Computed values

Calculations on HfSnS4 in Cmmm (-1.5% biaxial strain in the (001) plane) with PBEsol yield a lattice constant a of 8.325 Å, a lattice constant b of 8.461 Å, a lattice constant c of 3.767 Å, a density of 5.325 g/cm³, a mean distance to the nearest neighbour of 2.499 Å and a shortest distance from S to its first shell of neighbours of 2.491 Å.

With PBEsol, we obtain for Sr2BiTaO6 in Pmm2 a lattice constant a of 3.969 Å, a lattice constant b of 7.798 Å, a lattice constant c of 5.382 Å, a density of 6.591 g/cm³, a mean distance to the nearest neighbour of 2.089 Å and a shortest distance from Sr to its first shell of neighbours of 2.372 Å.

With r²SCAN, we obtain for SiO2 in P6222 (-0.5% uniaxial strain along [0001]) a lattice constant a of 5.073 Å, a lattice constant c of 5.516 Å, a density of 2.435 g/cm³, a mean distance to the nearest neighbour of 1.608 Å, a shortest distance from O to its first shell of neighbours of 1.608 Å and a longest distance from O to its first shell of neighbours of 1.608 Å. When unstrained SiO2 (β-quartz, P6222) is measured, a = 5, c = 5.5 Å and the density is 2.533 g/cm³.

With PBE+U, we obtain for CsRb2CrF7 in P4/mbm a lattice constant a of 8.425 Å and a lattice constant c of 5.986 Å.

Calculations on BaSrLaRuO6 in R3 (biaxial ε∥ = -3%, (0001) plane) with PBE yield a lattice constant a of 5.924 Å, a lattice constant c of 15.40 Å, a density of 5.970 g/cm³, a mean distance to the nearest neighbour of 2.140 Å, a shortest distance from Ba to its first shell of neighbours of 2.684 Å and a longest distance from Ba to its first shell of neighbours of 3.150 Å.

With PBE, we obtain for RuCoPdSi6 in I4mm a lattice constant a of 3.836 Å, a lattice constant c of 17.97 Å, a density of 5.462 g/cm³, a mean distance to the nearest neighbour of 2.383 Å, a shortest distance from Ru to its first shell of neighbours of 2.439 Å and a longest distance from Ru to its first shell of neighbours of 2.472 Å.

With PBE, we obtain for TbMn4Ni in P-62m a lattice constant a of 9.051 Å and a lattice constant c of 4.021 Å.

With PBE, we obtain for hcp Au in P63/mmc a lattice constant a of 2.913 Å, a lattice constant c of 4.902 Å, a density of 18.16 g/cm³, a mean distance to the nearest neighbour of 2.913 Å, a shortest distance from Au to its first shell of neighbours of 2.913 Å and a longest distance from Au to its first shell of neighbours of 2.972 Å. Experimentally, it has a = 2.9, c = 4.88 Å (diffraction). Experimentally, Au (native gold, Fm-3m) has a density of 19.3 g/cm³.

Calculations on W2MoN3 in R3 (+1.6% biaxial strain in the (0001) plane) with PBEsol yield a lattice constant a of 5.103 Å, a lattice constant c of 18.79 Å, a density of 11.89 g/cm³, a mean distance to the nearest neighbour of 1.976 Å, a shortest distance from W to its first shell of neighbours of 1.971 Å and a longest distance from W to its first shell of neighbours of 2.070 Å.

Calculations on ZrWMo2S8 in Pmm2 ([100] axis strained uniaxially by -2%) with PBE+D3(BJ) yield a lattice constant a of 3.164 Å, a lattice constant b of 12.01 Å, a lattice constant c of 5.664 Å, a density of 5.581 g/cm³, a mean distance to the nearest neighbour of 2.416 Å and a shortest distance from S to its first shell of neighbours of 2.394 Å.

With rev-vdW-DF2, we obtain for CrTaS2Se2 in P3m1 (+1.5% biaxial strain in the (0001) plane) a lattice constant a of 3.314 Å, a lattice constant c of 12.27 Å, a density of 6.476 g/cm³, a mean distance to the nearest neighbour of 2.447 Å, a shortest distance from Cr to its first shell of neighbours of 2.349 Å and a longest distance from Cr to its first shell of neighbours of 2.473 Å.

Calculations on Pd3AlPb2Br2 in Imm2 (at 3 GPa) with rev-vdW-DF2 yield a lattice constant a of 3.920 Å, a lattice constant b of 4.394 Å, a lattice constant c of 20.80 Å, a density of 8.533 g/cm³, a mean distance to the nearest neighbour of 2.688 Å and a shortest distance from Br to its first shell of neighbours of 2.675 Å.

Calculations on aluminium tantalate in P-4m2 (pressurized to 4.5 GPa) with PBEsol yield a lattice constant a of 3.369 Å, a lattice constant c of 5.050 Å, a density of 7.878 g/cm³ and a mean distance to the nearest neighbour of 1.905 Å. When AlTaO4 (alumotantite, Pbcn) at ambient pressure is measured, the density is 7.47 g/cm³.

With PBE+D3(BJ), we obtain for Hf5S6Se4 in P3m1 a lattice constant a of 3.650 Å, a lattice constant c of 29.39 Å, a density of 6.861 g/cm³, a mean distance to the nearest neighbour of 2.584 Å, a shortest distance from S to its first shell of neighbours of 2.537 Å and a longest distance from S to its first shell of neighbours of 2.551 Å.

Calculations on HfZr3CN3 in Amm2 with PBEsol yield a lattice constant a of 3.227 Å, a lattice constant b of 6.473 Å, a lattice constant c of 9.136 Å, a density of 8.809 g/cm³, a mean distance to the nearest neighbour of 2.266 Å and a shortest distance from N to its first shell of neighbours of 2.258 Å.

With PBEsol, we obtain for Pb3Ti2SnO9 in P4mm a lattice constant a of 3.920 Å, a density of 8.354 g/cm³ and a mean distance to the nearest neighbour of 2.039 Å.